Computed values

crystal & space group & system & experiment & method & average volume per atom [Å^3/atom] \\
\hline
4H-germanium & P6$_{3}$/mmc, no. 194 & - & Ge (Fd-3m): volume = 22.63 Å³/atom (diffraction) & GFN1-xTB (tight binding) & 24.4 \\
InGaAlP3 & P3m1 & -2% biaxial strain in the (0001) plane & - & PET-OMat-S (machine-learned potential) & 22.0 \\
KCo2SbAs & I4mm & -2.25% uniaxial strain along [001] & - & PET-OMat-S (machine-learned potential) & 21.3 \\
zinc-blende magnesium sulfide & - & - & MgS (Fm-3m): volume = 17.61 Å³/atom (diffraction) & PBE+SOC & 23.6 \\
Ga$_{2}$InAs$_{3}$ & P6$_{3}$mc, no. 186 & - & - & PET-OMat-S (machine-learned potential) & 25.8 \\
ScAgSe$_{2}$ & I4$_{1}$/amd, no. 141 & uniaxially strained by +1% along [110] & - & MACE-MPA-0 (machine-learned potential) & 22.8 \\
Mn$_{2}$Y$_{2}$S$_{7}$ & Fd$\bar{3}$m, no. 227 & FM state & - & PBE+U & 21.2 \\
ordered Ge$_{0.375}$Si$_{0.625}$ & Cm, no. 8 & +1.5% (100) biaxial strain & - & DFT-r2SCAN & 22.4 \\
SnTiBa$_{2}$O$_{6}$ & Amm2, no. 38 & - & - & DFT-PBEsol & 13.6 \\
Ga3InO6 & R3 & - & - & GFN1-xTB (tight binding) & 11.1 \\
ordered Ga$_{0.8}$Al$_{0.2}$N & R3m, no. 160 & - & - & DFT-PBEsol & 11.2 \\
Be3Ga & P-6m2 & - & - & DFT-PBEsol & 11.0 \\